DFT results

S (I4/mmm), at 2 GPa / optPBE-vdW (remark: without LO-TO splitting) / top zone-centre optical mode 705 cm^-1 [lab value: S (Fddd) at ambient pressure: highest zone-centre phonon 477 cm⁻¹ (the highest of the modes with A_g symmetry, below 20 K, by vibrational spectroscopy)]
Hg3Be5S7Se (#156) / GGA-PBEsol / me* 0.18 m_0